First-principles data

Q: What does HSE12 give for the (110) face of cadmium zinc selenide Cd2ZnSe3 [No. 36] (film 12.3 angstroms in thickness)?
A: The electron affinity is 3.90 eV.

Q: What does DFT (r2SCAN) give for the (001) face of Ir-Co compound Ir3Co4 [No. 2] (film 11.6 angstroms in thickness)?
A: The calculated band gap is 0.00 eV.

Q: What does DFT-PBEsol give for the Mn-Ir compound MnIr5 [No. 10]?
A: The volume is 13.6 Å³ per atom.

Q: What does DFT-PBEsol give for the (0001) face of Pt-Au-Ag compound PtAu8Ag6 [No. 148] (film 11.6 angstroms in thickness)?
A: The density of states within about 0.2 eV of the Fermi level is 0.340 states/eV per atom.

Task: estimate the OFR2 result for the (100) face of Pd-Ni-Au-Sn compound Pd2NiAu3Sn6 [No. 12] (film 10.8 angstroms in thickness).
Answer: density of states within about 0.2 eV of the Fermi level 0.513 states/eV per atom

Q: What does DFT-PBEsol give for the neutral V(Mg) defect (site 1 of 2) in magnesium nickel oxide Mg3NiO4 [No. 65] (32-site supercell)?
A: The net spin moment of the cell is 6 μB and the largest spin moment on one atom is 1.269 μB.

Q: What does PET-MAD-S 1.6 (machine-learned potential) give for Ge substituting for Si (next to 5 Si, 4 V and 1 W) in VW2MoSi8 [P4/mmm] (1 in 32)?
A: The substitution energy is 0.73 eV.

Task: estimate the DFT (r2SCAN) result for the (100) face of neodymium rhodium germanide NdRh2Ge2 [No. 139] (film 4.1 angstroms in thickness).
Answer: magnetic moment 0.74 μB per atom

Q: What does r2SCAN+rVV10 give for the neutral V(Cu) defect (site 1 of 2) in Ni-Cu-Al compound NiCu2Al [No. 119] (32-atom supercell, elemental reference states)?
A: The formation energy is 1.27 eV.

Task: estimate the DFT (r2SCAN) result for the iridium cobalt silicide Ir3CoSi2 [No. 26].
Answer: density of states within about 0.4 eV of the Fermi level 0.510 states/eV per atom, spin polarisation near the Fermi level -3.25 % and largest spin moment on one atom 1.532 μB

Q: What does PET-OMat-S (machine-learned potential) give for the Y-Hf-Rh compound YHf2Rh3 [No. 123]?
A: The lowest optical phonon at the zone centre (negative if imaginary) is 51.21 cm⁻¹.

Q: What does HSE12 give for the Cr(Fe) defect in hexagonal FeGe [No. 191] (1/18 substitution)?
A: The density of states within about 0.4 eV of the Fermi level is 0.274 states/eV per atom, the spin polarisation near the Fermi level is 11.88 % and the largest spin moment on one atom is 2.852 μB.

Task: estimate the MS1 result for xenotime-type HoAsO4.
Answer: largest spin moment on one atom 3.892 μB

Task: estimate the DFT (r2SCAN) result for the Br(C) defect in Ti2GaC MAX phase [No. 194] (1/8 substitution).
Answer: lattice constant a 3.119 Å, lattice constant c 13.38 Å, mean distance from the doped site to its 6 nearest neighbours 2.365 Å and change in volume per atom 3.477 %

Task: estimate the DFT-PBEsol result for Ta substituting for Zr (site 1 of 2) in MgZr6Sn [P-6m2] (1 in 18).
Answer: substitution energy 0.66 eV

Q: What does DFT (r2SCAN) give for Ti4NiAl7 [Immm]?
A: The formation energy is -0.48 eV per atom.

Task: estimate the hybrid DFT (HSE06) result for the (11-20) face of scandium hafnium nitride ScHfN2 [No. 166] (film 9.5 angstroms in thickness) (remark: doubtful: it includes the strain energy of another functional's geometry).
Answer: surface energy 3.15 J/m²

Q: What does DFT (r2SCAN) give for Nb substituting for V (next to 8 Ni and 4 V) in V3Ni5 [Pbam] (1 in 12)?
A: The density of states within about 0.4 eV of the Fermi level is 0.979 states/eV per atom.

Task: estimate the PET-MAD-S 1.6 (machine-learned potential) result for the ZnGePAs (010) surface [No. 9] (film 3.9 angstroms in thickness).
Answer: surface energy 0.66 J/m²

Q: What does DFT (r2SCAN) give for the neutral H(i) defect in zirconium ruthenium silicide Zr3Ru2Si4 [No. 12] (27-site supercell)?
A: The largest shift of a host atom is 0.114 Å.

Q: What does DFT-PBEsol give for the (110) face of Fe-Co compound FeCo4 [No. 87] (film 8.8 angstroms in thickness)?
A: The surface energy is 2.90 J/m².

Task: estimate the DFT-PBEsol result for Cu4ZnCdGe2S4Te4 [No. 1].
Answer: median energy of the optical transitions 2.621 eV and energy of mixing from Cu2CdGeS2Te2 and Cu2ZnGeS2Te2 in the C2 structure 3.184 meV/atom

Task: estimate the TM result for the In(Zn) defect in lanthanum rhodium zinc phosphide La2Rh3ZnP4 [No. 115] (1/4 substitution).
Answer: density of states within about 0.4 eV of the Fermi level 0.362 states/eV per atom

Q: What does DFT (LDA) give for a 2D form of GeBi2S2Te2 [No. 160] (1-layer slab) (remark: doubtful)?
A: The ionization energy is 4.93 eV.

Task: estimate the PET-OMat-S+D3(BJ) (machine-learned potential) result for the neutral V(S) defect in Cd3STe2 [No. 44] (30-atom supercell, elemental reference states).
Answer: formation energy 2.57 eV

Task: estimate the DFT (LDA) result for the Si(Sb) defect in zirconium vanadium antimonide Zr6VSb2 [No. 157] (1/6 substitution).
Answer: density of states within about 0.4 eV of the Fermi level 0.910 states/eV per atom

Task: estimate the MS0 result for the neutral Cs(i) defect in cesium iron molybdenum oxide CsFeMo2O8 [No. 147] (36-site supercell) (remark: not the ground state).
Answer: net spin moment of the cell 14 μB and largest spin moment on one atom 4.021 μB

Q: What does PET-OMat-S (machine-learned potential) give for a neutral Si vacancy (site 4 of 4) in GeSi2 [Amm2] (36-atom cell, Ge-rich)?
A: The formation energy is 2.90 eV.

Task: estimate the hybrid DFT (HSE06) result for the (101) face of Mn-Pt-Ni compound MnPt4Ni5 [No. 83] (film 9.2 angstroms in thickness).
Answer: calculated band gap 0.00 eV

Q: What does DFT (r2SCAN) give for Sb4As2S3 [No. 12] (remark: doubtful: it relaxed to a cell whose proportions differ from the given one's by over 8%)?
A: The formation energy is -0.08 eV per atom.

Q: What does DFT (r2SCAN) give for AgMnO4 [P21/c]?
A: The volume is 13.5 Å³ per atom.
When it is measured, the volume is 13.93 Å³/atom (diffraction).

Task: estimate the hybrid DFT (HSE06) result for the (110) face of cesium potassium iridium hydride Cs2KIrH6 [No. 225] (film 12.4 angstroms in thickness).
Answer: calculated band gap 2.82 eV